DFT results

Q: What does r2SCAN+D4 give for AlF$_{5}$HLu in I4mm, tetragonal?
A: The calculated band gap is 7.02 eV.

Task: estimate the GGA-PBEsol result for a film with its surfaces parallel to the (100) planes of MoTa$_{7}$ (~9 Å thick ({110} of the parent cubic lattice), outermost Mo replaced by W).
Answer: calculated band gap 0.00 eV

Task: estimate the sX-LDA result for the (100) surface of Mg2Si in P4/nmm (6.2 Å film).
Answer: calculated band gap 0.00 eV
In experiments on bulk Mg2Si (antifluorite, Fm-3m), the band gap is 0.78 eV (indirect, extrapolated to 0 K, electrical measurements).

Task: estimate the vdW-DF3-opt1 result for the (11$\bar{2}$0) face of In$_{3}$Te$_{2}$ in R$\bar{3}$m, rhombohedral (t$_{film}$ = 6.5 Å).
Answer: calculated band gap 0.00 eV

Task: estimate the HSE06+D3(BJ) result for Bi$_{2}$STe$_{2}$ in C2/m, monoclinic.
Answer: calculated band gap 0.45 eV
In experiments on Bi2STe2 (R-3m), the band gap is 0.22 eV (polycrystal, from the Seebeck coefficient against temperature).

Q: What does mBEEF give for the (100) face of Al$_{5}$Sc$_{2}$Zr in I4/mmm, tetragonal (t$_{film}$ = 4.1 Å)?
A: The calculated band gap is 0.00 eV.

Q: What does HSE12 give for ThSe2Cl2 in C2/m?
A: The calculated band gap is 2.24 eV.

Q: What does r²SCAN give for the (010) face of Br$_{3}$CsK$_{2}$ in Immm, orthorhombic (t$_{film}$ = 13.7 Å)?
A: The calculated band gap is 4.98 eV.